Calculated properties

Crystal & Space group & Case & Functional & Result & experiment \\
\hline
calcite-type VBO3 & - & -2.4% biaxial strain in the (0001) plane & DFT-PBEsol & average volume per atom 9 A^3/atom & unstrained VBO3 (R-3c): volume = 8.64 Å³/atom (diffraction) \\
PdPtTa6 & P4/mmm & - & DFT-PBE & ΔE_f -0.2 eV per atom & - \\
Ga3AlSbAs3 & Pm & - & SevenNet-0 (machine-learned potential) & VRH shear modulus G 22.83 GPa; Young's modulus E in the Hill approximation 59.90 GPa; Poisson's ratio (Voigt–Reuss–Hill average) 0.312; H_V (empirical estimate) 3.448 GPa; aggregate compressional wave velocity V_P 4.164 km/s; polycrystalline transverse sound velocity 2.178 km/s & - \\
Mo2WTa2C5 & P3m1 & +2% biaxial strain in the (0001) plane & DFT-PBEsol & average volume per atom 11 A^3/atom & - \\